Calculated properties

## orthorhombic I
GW (G₀W₀@r²SCAN) results
computed smallest direct gap: 2.169 eV
expt.: band gap = 1.3 eV

## cubic PbSnO3 in Pm-3m, in the unit cell of PbTiO3
HSE06 results
computed smallest direct gap: 4.041 eV
expt.: unstrained PbSnO3 (Fd-3m): band gap = 2.8 eV (powder, UV-vis diffuse reflectance)

## tetragonal BaZrO3 in I4/mcm, +2.25% shear, axes [100] and [001]
evGW@r²SCAN results
computed smallest direct gap: 5.455 eV
median energy of the optical transitions: 10.67 eV
expt.: unstrained BaZrO3 (cubic perovskite, Pm-3m): smallest direct gap = 4.89 eV (UV-visible transmittance)

## C4H5N3O2 in P1, at 6 GPa
HSE06+D3(BJ) results
computed smallest direct gap: 3.104 eV

## rhombohedral Sb2S3 in R-3c, at a pressure of 1.5 GPa
HSE06 results
computed smallest direct gap: 1.619 eV
median energy of the optical transitions: 4.525 eV
expt.: Sb2S3 (Pnma) at ambient pressure: smallest direct gap = 1.72 eV (single crystal, direct, optical absorption)

## monoclinic BaSr2Mg3O6 in C2
vdW-DF2 results
computed smallest direct gap: 3.366 eV

## AlIn3Br12 in C2
HSE06+D3 results
computed smallest direct gap: 4.034 eV

## tetragonal PbWO4 in I41/a, in the unit cell of CaWO4
HSE06 results
computed smallest direct gap: 3.794 eV
expt.: unstrained PbWO4 (scheelite, I41/a): band gap = 3.9 eV

## ScGe2SbTe5 in P3m1
evGW@r²SCAN results
computed smallest direct gap: 0.638 eV

## trigonal Ba3SrGe2O6 in P-3m1, biaxial ε_∥ = -1%, (10-10) plane
B1WC results
computed smallest direct gap: 3.225 eV

## rhombohedral K3TeO3F3 in R3, biaxial ε_∥ = -1.5%, (0001) plane
r²SCAN results
computed smallest direct gap: 3.521 eV

## monoclinic InGaAl8As4Sb6 in Pm
B1WC results
computed smallest direct gap: 0.756 eV
median energy of the optical transitions: 4.525 eV

## tetragonal CuF2 in P42/mnm
HSE06 results
remark: not the ground state
computed smallest direct gap: 3.914 eV
largest spin moment on one atom: 0.841 μB
expt.: CuF2 (P21/c): ordered moment = 0.75 μB (for Cu, at 1.9 K, by neutron diffraction, on a powder)

## tetragonal ZnCdTe2 in P-4m2, uniaxial [110] strain of +3%
HSE06 results
computed smallest direct gap: 1.675 eV

## triclinic Ga2TeSe2 in P1, biaxial ε_∥ = -2.4%, (001) plane
HSE06 results
computed smallest direct gap: 2.026 eV

## CsCuSe in Cmcm
HSE06 results
computed smallest direct gap: 2.801 eV
hole mass (harmonic mean over directions): 0.679 m_e